Computed values

r2SCAN meta-GGA run on ThS in Fm-3m finished: mean atomic volume = 23.4 Å3/atom [measured: volume = 22.93 Å³/atom (diffraction)]
r2SCAN meta-GGA run on Ni3S2 in P-42_1m finished: mean atomic volume = 13.3 Å3/atom [measured: Ni3S2 (R32): volume = 13.60 Å³/atom (diffraction)]